Calculated properties

In the lab, CsSbSe2 (P21/c) shows a volume of 35.65 Å³/atom (diffraction). We ran r²SCAN+rVV10 on CsSbSe2 (P21/c) and found that its atomic volume is 35.2 Å³/atom.